Simulation summary

TlAc2PaS6 (R3) / r2SCAN+rVV10 / computed band gap: 1.54 eV
demicheleite-(Cl) (BiSCl) / GW (G0W0@r2SCAN) / computed min. direct gap: 2.91 eV / quasiparticle weight at the valence band maximum: 0.76 / spectral weight of the quasiparticle peak at the CBM: 0.80 / computed band gap including spin-orbit coupling: 2.18 eV / computed minimum direct band gap with spin-orbit coupling: 2.26 eV; vs experiment: band gap 1.89 eV (SbSI type), band gap 1.89 eV (experimental value quoted from Springer Materials)
CsKAsP2 (Fmmm) / r2SCAN+rVV10 / Cs 5p PDOS per atom integrated over occupied states: 6.0 / Cs 5p-band center vs. VBM (occupied states): -9.43 eV / K 3p PDOS per atom integrated over occupied states: 6.0 / K 3p-band center vs. VBM (occupied states): -14.81 eV / As 4s PDOS per atom integrated over occupied states: 1.7 / As 4s-band center vs. VBM (occupied states): -10.84 eV
Ca4HgCdPb2 (R-3m) / DFT-r2SCAN / formation energy: -0.65 eV atom⁻¹
Rh6ZnGa5 (Cmmm) / DFT-r2SCAN / compression modulus: 212 GPa
NiPt5 (C2/m) / DFT-r2SCAN / nearest-neighbour bond length d(Ni–Pt): 2.66 Å / nearest-neighbour spacing d(Pt–Pt): 2.71 Å
Tl3Ac2UTe6 (C2/m) / r2SCAN+rVV10 shifted to the HSE06 gap / computed absorption onset energy minus bandgap: 0.18 eV / threshold energy for direct absorption of 10 per micrometer: 3.48 eV / optical absorption coefficient for vertical transitions at a wavelength of 589 nm: 7.2 per μm / limiting efficiency of a 0.5-micrometre-thick solar cell based on the direct absorption spectrum: 23.9 %
Li4MnHfO6 (C2) / r2SCAN+U / formation energy: -2.61 eV atom⁻¹